First-principles data

C54 TiSi2 (Fddd), (010) surface, 10.2 Å film / DFT-LDA / calculated E$_{gap}$ 0.0 eV; vs experimental value: bulk TiSi2 (face-centred orthorhombic, Fddd): band gap 0 eV (a metal, no gap)
BaSrSi$_4$ (#20), (110) surface, film 20.0 angstroms in thickness / GGA-PBE / calculated E$_{gap}$ 0.0 eV
CdZnTe$_2$ (#122) / GGA-PBEsol / calculated E$_{gap}$ 0.9 eV
Fe$_2$CoO$_3$ (#139) / GGA-PBEsol / calculated E$_{gap}$ 0.0 eV
monoclinic HfO2 (P21/c), (001) surface, 10.3 Å film / HSE03 / calculated E$_{gap}$ 4.9 eV; vs experimental value: bulk HfO2 (monoclinic, P21/c): band gap 6.0 eV (approximate)
CdI2-type HfS$_2$, 2D form, 1 monolayer / HSE06@PBE / calculated E$_{gap}$ 2.1 eV; vs experimental value: HfS2 (P-3m1): band gap 1.96 eV (n-type)
HfPdSi (#62), (001) surface, film 15.2 angstroms in thickness / HSE03 (remark: doubtful: the step to a band edge, which was taken from another method's bands, may not hold here) / calculated E$_{gap}$ 0.0 eV
B2 PdIn / optB86b-vdW / calculated E$_{gap}$ 0.0 eV; vs experimental value: band gap 0 eV (B2, a metal, no gap)
LiAsSe$_2$ (#12), (110) surface, film 16.3 angstroms in thickness / optB86b-vdW / calculated E$_{gap}$ 0.3 eV; vs experimental value: bulk LiAsSe2 (Cc): band gap 1.11 eV (powder)
TaVO5 (P21/m), (010) surface, 7.4 Å film / HSE / calculated E$_{gap}$ 3.1 eV
V5S4 (I4/m) / r²SCAN / calculated E$_{gap}$ 0.0 eV
Ga$_2$Al$_3$As$_5$ (#44), (100) surface, film 6.1 angstroms in thickness / PBE0@PBE / calculated E$_{gap}$ 1.5 eV
MgZnO2 (Pmmn), (010) surface, 8.5 Å film / revPBE+D3(BJ) / calculated E$_{gap}$ 2.3 eV; vs experimental value: Mg0.5Zn0.5O (alloy): band gap 4.5 eV (film, metastable solid solution)
CdZnCl$_4$ (#12), 2D form, 2-layer / HSE06@PBE / calculated E$_{gap}$ 5.3 eV
SrHF (#216) / PBE0@PBE / calculated E$_{gap}$ 6.6 eV
TaMoGe2Si2 (No. 12) / GGA-PBEsol / calculated E$_{gap}$ 0.0 eV
AlGa$_3$N$_2$P$_2$ (#156) / GGA-PBEsol / calculated E$_{gap}$ 0.0 eV
MgCd$_2$ZnO$_4$ (#38) / GGA-PBE / calculated E$_{gap}$ 0.6 eV
Si3GeSn2 (Imm2), (100) surface, 8.2 Å film, hydrogen-capped / optB86b-vdW / calculated E$_{gap}$ 0.6 eV
KNaBi8O12I2 (Immm) / HSE06@PBE / calculated E$_{gap}$ 3.1 eV
In2SeS (P-3m1), sheet, 3 layers / HSE06@PBE / calculated E$_{gap}$ 1.6 eV
HfTi$_2$VO$_8$ (#2) / AM05 / calculated E$_{gap}$ 0.0 eV
Hf$_3$Co$_2$Si$_3$ (#63) / GGA-PBEsol / calculated E$_{gap}$ 0.0 eV
Cs$_2$PtBr$_6$, (110)-oriented film, thickness ≈ 8 Å, indices referred to the ordered cell / GGA-PBE / calculated E$_{gap}$ 1.7 eV
SnSi$_2$Ge$_3$ (#156), (11-20) surface, 6.2-Å-thick slab passivated with hydrogen / DFT-LDA / calculated E$_{gap}$ 1.3 eV
SnBiSbS$_4$ (#160), 2D form, 1 monolayer / rev-vdW-DF2 / calculated E$_{gap}$ 0.7 eV
BiSbSeTe$_2$ (#160), 2D form, 1 monolayer / r2SCAN+D3(BJ) / calculated E$_{gap}$ 1.1 eV
Li$_2$GaAlO$_4$ (#12) / HSE06@PBE / calculated E$_{gap}$ 6.2 eV
SbBr$_3$ (#12) / HSE / calculated E$_{gap}$ 2.8 eV
CsRbSnBr$_3$I$_3$ (#5) / PBE0 / calculated E$_{gap}$ 1.9 eV
WSSe (#164) / HSE06@PBE / calculated E$_{gap}$ 0.7 eV; vs experimental value: WSSe (P3m1): optical gap 1.9 eV (film, 1 layer, 0 K, photoluminescence)
fluorite MgF2 (Fm-3m) / GLLB-SC / calculated E$_{gap}$ 11.4 eV; vs experimental value: MgF2 (P42/mnm): band gap 12.2 eV